formula & symmetry & case & functional & remark & result & observed \\
\hline
Hf2VPtSe6Te2 & Pm, no. 6 & - & rev-vdW-DF2 & - & volume 24.3 A^3/atom & - \\
Cd3HgZn3S7 & R3m, no. 160 & - & HSE06 & - & calculated largest energy gap near the Fermi level 1.669 eV; calculated gap between the highest occupied and lowest unoccupied levels 1.669 eV & - \\
ScInSe2 (11-20) surface & R3m, no. 160 & 7.6-Å-thick slab & PBEsol & - & calculated VBM–CBM gap 0.69 eV & - \\
MgZn2O3 & P-3m1, no. 164 & neutral antisite Zn on the Mg sublattice, cell size N_atoms = 48 & PBE0 & - & calculated largest energy gap near the Fermi level 4.070 eV; calculated gap between the highest occupied and lowest unoccupied levels 4.070 eV & MgZn2O3 (alloy, P63mc): band gap = 3.99 eV (film, optical transmission) \\
GeBi2S4 & R-3m, no. 166 & 2D slab, 1 monolayer & HSE06 & - & calculated lowest direct bandgap 1.645 eV; hole eff. mass (directional harmonic avg.) 1.050 m0 & - \\
Y3GaS6 & Cmc2_1, no. 36 & substitutional Ge impurity at the Ga site, 1-in-4 replacement & HSE06 & - & calculated largest energy gap near the Fermi level 1.502 eV; calculated gap between the highest occupied and lowest unoccupied levels 0.720 eV; total spin magnetic moment of the cell 1 Bohr magnetons; largest local spin magnetic moment μ_spin 0.187 Bohr magnetons & undoped Y3GaS6 (Cmc21): band gap = 2.88 eV (powder, optical absorption edge) \\
Hf2TiN2O3 & Amm2 & neutral Hf vacancy (site 2 of 3), 48-atom cell & HSE06 & doubtful: the moment doesn't fit the electron count, so bands are partly filled on this k-mesh & calculated largest energy gap near the Fermi level 1.196 eV; calculated gap between the highest occupied and lowest unoccupied levels 0.000 eV; total spin magnetic moment of the cell 1.502 Bohr magnetons; largest local spin magnetic moment μ_spin 0.466 Bohr magnetons & - \\
TiTa & P4/mmm & - & EAM (force field) & - & volume 17.9 A^3/atom & - \\
Sr2H3B5O11 & C2, no. 5 & neutral vacancy on the B sublattice (site 1 of 3), cell size N_atoms = 42 & PBEsol & - & calculated largest energy gap near the Fermi level 4.406 eV; calculated gap between the highest occupied and lowest unoccupied levels 0.279 eV & - \\
ZrNiCuAl (1 1 0) surface & F-43m, no. 216 & 6.5-Å-thick slab & r2SCAN & - & vacuum work function 4.09 eV & - \\
NiAg2Cu2Ir2 & Cm, no. 8 & - & PBEsol & doubtful: the cell and its end members may not have kept one structure & mixing enthalpy with respect to Cm NiAg2Cu4 and Cm NiAg2Ir4 94.86 meV per atom & - \\
BaMgAuGa2 (1 0 0) surface & Imm2, no. 44 & 4.5-Å-thick slab & r2SCAN & - & average nearest-neighbour interatomic distance 2.731 Å; height difference between the highest and lowest nuclei in the film 3.749 Å; shortest interatomic distance d_min 2.529 Å & - \\
RhPCl2 & P3m1 & - & PET-OMat-S+D3(BJ) (machine-learned potential) & without LO-TO splitting & ω_max(Γ) 606 1/cm & - \\
Zr5TaAsN5 & P1, no. 1 & middle pair & HSE06 & - & density of states within about 0.4 eV of the Fermi energy 0.267 states/eV per atom & - \\
Sc3Cu2 & P4/mmm, no. 123 & - & PET-OMat-S (machine-learned potential) & - & formation energy from the elements -0.20 eV/atom & - \\
MgPt2Zn2Ga2 & R-3m & Al substituting for Pt, 1 in 8 & r2SCAN+rVV10 & - & density of states within about 0.4 eV of the Fermi energy 0.270 states/eV per atom & - \\